Simulation summary

Co6ZnGeC2 (P4/mmm), +0.8% biaxial strain in the (001) plane; DFT-LDA (remark: doubtful); N(E) within ~0.2 eV of EF 0.572 states/eV per atom
orthorhombic HfGeSi2O8 (#44), -2% biaxial strain parallel to (001); DFT (PBEsol); computed Eg 2.8 eV
hcp magnesium (#194), -1.2% biaxial strain parallel to (11-20); DFT (PBEsol); average volume per atom 22 Å3/atom [measured: unstrained Mg (P63/mmc): volume 23.79 Å³/atom (diffraction)]
monoclinic Sn2ZnNa6 (#12), -0.8% biaxial strain parallel to (010); DFT-LDA; average volume per atom 25 Å3/atom [measured: unstrained Sn2ZnNa6 (C2/m): volume 28.26 Å³/atom (293 K, diffraction)]
tetragonal Ti2LuLaO6 (#121); AM05; N(E) within ~0.2 eV of EF 0.581 states/eV per atom
trigonal TiZrHfN3 (#156), +2.25% biaxial strain parallel to (0001); r2SCAN+rVV10; computed Eg 0.0 eV
HfSnSe4, sheet, -0.5% biaxial strain in its plane; CHGNet 0.3.0 (machine-learned potential); strain energy 0.140 meV atom⁻¹; mean normal membrane stress (tension positive) -0.115 N/m
trigonal Ga2YN3 (#164); PET-MAD-S 1.6 (machine-learned potential) (remark: without LO-TO splitting); maximum zone-center phonon frequency (no LO-TO splitting) 664 cm-1
monoclinic WV3O8 (#10); SevenNet-l3i5 (machine-learned potential) (remark: doubtful: it relaxed to a cell whose proportions differ from the given one's by over 8%); VRH shear modulus G 69.92 GPa; aggregate Young's modulus Y (VRH) 186.5 GPa
copper monotelluride, nanosheet, biaxial strain ε∥ = +3%; DFT (PBE); average nearest-neighbor distance 2.636 Å; thickness between the outermost atoms 3.724 Å; shortest Te nearest-neighbour distance 2.636 Å; largest Te–ligand distance in the first coordination shell 2.696 Å
tetragonal Sn3HfO6 (#123); r2SCAN0; computed direct band gap 3.765 eV
trigonal Zn2CdMgO4 (#156); DFT (PBE); direction-averaged hole mass mh (harmonic mean) 0.533 mₑ; VRH shear modulus G 32.61 GPa; aggregate Young's modulus Y (VRH) 89.18 GPa; elastic stiffness coefficient c11 156.0 GPa; elastic stiffness coefficient c12 87.60 GPa
monoclinic W2TiTa (#10); DFT (PBEsol); wavenumber of the lowest-lying optical phonon at the Brillouin zone centre (negative if imaginary) 125.1 cm-1
YScAlN3 (P2/c); DFT (PBEsol); unit-cell edge length a 7.753 Å; cell parameter along the b axis 6.338 Å; c-axis lattice parameter 5.529 Å; D_calc 4.960 g/cm³; average nearest-neighbor distance 2.170 Å; cell angle beta (conventional cell) 90.45 deg
Cr3Ge (Pm-3m), -2.25% biaxial strain in the (111) plane; DFT (PBE) (remark: doubtful: the average over energy may be far from the value at the Fermi level itself, and can even change the other way); N(E) within ~0.2 eV of EF 1.357 states/eV per atom
rock salt lead selenide (#225), initial space group R3m; rVV10; computed direct band gap 0.362 eV [measured: smallest direct gap 0.29 eV (rocksalt, 300 K, direct)]
hexagonal ReZrS2Te2 (#187); DFT (PBE); N(E) within ~0.2 eV of EF 0.904 states/eV per atom; largest single-site spin moment (m_max) 0.000 Bohr magnetons
hexagonal diamond silicon (#194), +0.5% biaxial strain parallel to (10-10); DFT-LDA; average volume per atom 20 Å3/atom [measured: unstrained Si (Fd-3m): volume 20.02 Å³/atom (298 K, diffraction)]
tetragonal titanium hydride; SevenNet-l3i5 (machine-learned potential); average volume per atom 7 Å3/atom [measured: volume 7.25 Å³/atom (diffraction)]
tetragonal B2AsSb (#115), +1% biaxial strain parallel to (001); DFT (r2SCAN); wavenumber of the lowest-lying optical phonon at the Brillouin zone centre (negative if imaginary) 161.2 cm-1
orthorhombic Mo2WN3 (#36), +1.5% biaxial strain in (001), no Poisson relaxation; PET-OMAD-S (machine-learned potential); strain energy 10.29 meV atom⁻¹; average in-plane normal stress (+ tensile, − compressive) 10.86 GPa
manganese aluminum boride MAB phase (#65); DFT (PBE); magnetic moment per atom 0.2 μB per atom
rock salt indium nitride (#225), in the HfN lattice; DFT (PBE); computed Eg 0.5 eV [measured: unstrained InN (wurtzite, P63mc): band gap 0.7 eV (298 K, approximate)]
orthorhombic Al2InP3 (#25), -1.2% biaxial strain parallel to (010); MACE-MPA-0 (machine-learned potential); strain energy 3.442 meV atom⁻¹; average in-plane normal stress (+ tensile, − compressive) -2.042 GPa
monoclinic Ni3Fe3C2 (#5), under uniaxial strain of -4.5% in the [001] direction, other dimensions fixed; DFT (PBE); magnetic moment per atom 0.8 μB per atom
orthorhombic InCuSSe (#25), under uniaxial strain of -0.75% in the [100] direction; DFT (PBEsol) (remark: without LO-TO splitting); maximum zone-center phonon frequency (no LO-TO splitting) 285 cm-1
hexagonal MoZrN2 (#187), +3% biaxial strain parallel to (0001); DFT-LDA; N(E) within ~0.2 eV of EF 0.287 states/eV per atom; mean magnitude of the group velocity on the Fermi surface 2.335 10⁵ m/s
triclinic SnMg4GeSi2N8 (#1); DFT (PBEsol); direction-averaged hole mass mh (harmonic mean) 1.690 mₑ
monoclinic Nb5HfN6 (#12); DFT-LDA; average volume per atom 10 Å3/atom
Pb3Ti2SnO9 (Cm); DFT (PBE) (remark: doubtful); electron effective mass m* 0.89 mₑ
rhombohedral FeMnO3 (#161); WC (remark: not the ground state; doubtful: it includes the strain energy of another functional's geometry); formation enthalpy -1.3 eV per atom
monoclinic Sn2MoS6 (#12), -3.6% biaxial strain parallel to (001); rev-vdW-DF2; largest Sn–ligand distance in the first coordination shell 2.659 Å; strain perpendicular to the (001) plane 2.265 %